Simulation summary

Within GGA-PBE, Sr2ZnN2 (I4/mmm) (on the lattice of Ca2ZnN2) is found to have a calculated energy gap of 0.57 eV.
Within rev-vdW-DF2, hexagonal BiNbAs2Cl2 (P-6m2, #187) is found to have a calculated energy gap of 0.00 eV.
BaCa<sub>3</sub> (No. 225) (lattice fixed to that of BaSr<sub>3</sub>) was studied in GGA-PBEsol, where its calculated energy gap equals 0.00 eV.
Within HSE, 3C-SiC is found to have a calculated energy gap of 2.24 eV. Experimentally, SiC (F-43m) has a band gap of 2.39 eV (3C, 298 K).
LiCuPO<sub>4</sub> (No. 148) was studied in GGA-PBE (remark: not the ground state), where its calculated energy gap equals 0.00 eV.
AgHF2 (R-3m) was studied in GW (G0W0@PBE), where its calculated energy gap equals 4.55 eV.
Within GGA-PBE, Hf<sub>3</sub>AlN (No. 63) ((001) biaxial strain, ε = +0.75%) is found to have a calculated energy gap of 0.00 eV.
Within GW (G0W0@PBE), NaAgCl<sub>2</sub> (No. 123) is found to have a calculated energy gap of 2.89 eV.
Within HSE, TiO<sub>2</sub>-II (No. 60) is found to have a calculated energy gap of 4.18 eV. Experimentally, TiO2 (Pbcn) has a band gap of 3.18 eV (powder, nanostructure, valence-loss EELS and UV-VIS diffuse reflectance).
Within HSE06@PBE, HfSiO4 (I41/amd) (+3.38% shear strain between [100] and [001]) is found to have a calculated energy gap of 7.23 eV. As measured, unstrained HfSiO4 (amorphous) has a band gap of 6.0 eV.
In<sub>6</sub>Sb<sub>5</sub>N (No. 157) ((0001) biaxial strain, ε = -1.2%) was studied in rev-vdW-DF2, where its calculated energy gap equals 0.00 eV.
ScInO<sub>3</sub> (No. 161) was studied in B3LYP, where its calculated energy gap equals 4.53 eV.
Within HSE, NdS (Fm-3m) (-1.2% uniaxial strain along [001]) is found to have a calculated energy gap of 0.00 eV. Experimentally, unstrained NdS (NaCl type, Fm-3m) has a band gap of 0 eV (a metal, no gap).
Within GW (G0W0@PBE), cubic BaTiO3 (Pm-3m) (-3% uniaxial strain along [111]) is found to have a calculated energy gap of 2.98 eV. In experiments on unstrained BaTiO3 (Pm-3m), the band gap is 3.41 eV (thermal gap from high-temperature equilibrium conductivity (above 600 C), conductivity minimum vs PO2).
Sc<sub>2</sub>GaAl<sub>3</sub>N<sub>6</sub> (No. 8) was studied in GGA-PBEsol, where its calculated energy gap equals 3.11 eV.
fluorite MgF2 (Fm-3m) was studied in revPBE+D3(BJ), where its calculated energy gap equals 6.32 eV. Experiment gives MgF2 (P42/mnm) an optical gap of 11.8 eV (single crystal).